DFT results

Within PBE, Ni3RhAl4 (Im-3m) is found to have a VRH Poisson's ratio of 0.344. Experimentally, GaAs (F-43m) has a Poisson's ratio of 0.24, a Knoop hardness of 7.5 GPa, a longitudinal speed of sound of 5150 m/s, or 5.15 km/s, a transverse speed of sound of 3.35 km/s (300 K) and a Debye temperature of 345 K (cubic, 300 K). zinc-blende GaAs (F-43m, No. 216) was studied in LDA, where its VRH Poisson's ratio equals 0.255, its estimated Vickers hardness (empirical correlation) equals 6.708 GPa, its longitudinal sound velocity vl (polycrystalline) equals 5.013 km s⁻¹, its transverse sound velocity vt of the polycrystalline aggregate equals 2.874 km s⁻¹ and its ΘD (elastic) equals 337.6 K. skutterudite IrAs3 was studied in r2SCAN, where its VRH Poisson's ratio equals 0.223, its longitudinal sound velocity vl (polycrystalline) equals 5.519 km s⁻¹, its transverse sound velocity vt of the polycrystalline aggregate equals 3.294 km s⁻¹ and its ΘD (elastic) equals 404.7 K. In experiments on Sn (Fd-3m), the Debye temperature is 210 K (gray, calorimetric, low-temperature limit). In experiments on Sn (I41/amd), the Vickers hardness is 5 kgf/mm², the longitudinal speed of sound is 3.32 km/s (293 K, isotropic solid) and the transverse speed of sound is 1.7 km/s (approximate). In experiments on Sn (tetragonal, I41/amd), the Poisson's ratio is 0.33 (298 K). Within LDA, alpha-Sn (Fd-3m) is found to have a VRH Poisson's ratio of 0.284, an estimated Vickers hardness (empirical correlation) of 3.414 GPa, a longitudinal sound velocity vl (polycrystalline) of 3.609 km s⁻¹, a transverse sound velocity vt of the polycrystalline aggregate of 1.982 km s⁻¹ and a ΘD (elastic) of 202.5 K. When Si (Fd-3m) at ambient pressure is measured, the Poisson's ratio is 0.28 (298 K), the longitudinal speed of sound is 9.1 km/s, the transverse speed of sound is 5.84 km/s (approximate, anisotropic) and the Debye temperature is 640 K (bulk value). Within PBE, diamond cubic Si (P = 1.5 GPa) is found to have a VRH Poisson's ratio of 0.226, a longitudinal sound velocity vl (polycrystalline) of 8.835 km s⁻¹, a transverse sound velocity vt of the polycrystalline aggregate of 5.260 km s⁻¹ and a ΘD (elastic) of 638.1 K. Within PBEsol, zinc-blende BeSe is found to have a VRH Poisson's ratio of 0.224, a longitudinal sound velocity vl (polycrystalline) of 5.916 km s⁻¹, a transverse sound velocity vt of the polycrystalline aggregate of 3.527 km s⁻¹ and a ΘD (elastic) of 452.6 K. When LiH (Fm-3m) is measured, the Poisson's ratio is 0.106 (isotropic average of measured elastic constants), the longitudinal speed of sound is 10.15 km/s (polycrystal, 298 K, 7Li isotope, Voigt average of single-crystal constants, ultrasound), the transverse speed of sound is 7.18 km/s (polycrystal, 298 K, 6Li isotope, ultrasound) and the Debye temperature is 1190 K (calorimetric, 7Li isotope, low-temperature value). Within PBE, rock-salt LiH is found to have a VRH Poisson's ratio of 0.063, a longitudinal sound velocity vl (polycrystalline) of 10.76 km s⁻¹, a transverse sound velocity vt of the polycrystalline aggregate of 7.344 km s⁻¹ and a ΘD (elastic) of 1183 K. CsCl-type AgLi was studied in PBE, where its VRH Poisson's ratio equals 0.345. alpha-CsPbI3 (Pm-3m) was studied in PBE+D3(BJ), where its VRH Poisson's ratio equals 0.300, its longitudinal sound velocity vl (polycrystalline) equals 2.455 km s⁻¹, its transverse sound velocity vt of the polycrystalline aggregate equals 1.312 km s⁻¹ and its ΘD (elastic) equals 117.7 K. Within r2SCAN, antiperovskite SnSc3C is found to have a VRH Poisson's ratio of 0.179, a longitudinal sound velocity vl (polycrystalline) of 6.860 km s⁻¹, a transverse sound velocity vt of the polycrystalline aggregate of 4.288 km s⁻¹ and a ΘD (elastic) of 530.8 K. PdTiSi (F-43m, No. 216) was studied in PBE, where its VRH Poisson's ratio equals 0.338, its longitudinal sound velocity vl (polycrystalline) equals 6.172 km s⁻¹, its transverse sound velocity vt of the polycrystalline aggregate equals 3.055 km s⁻¹ and its ΘD (elastic) equals 397.1 K. SnZrBa2O6 (Fm-3m, No. 225) was studied in PBEsol, where its VRH Poisson's ratio equals 0.251, its longitudinal sound velocity vl (polycrystalline) equals 6.509 km s⁻¹, its transverse sound velocity vt of the polycrystalline aggregate equals 3.751 km s⁻¹ and its ΘD (elastic) equals 510.8 K.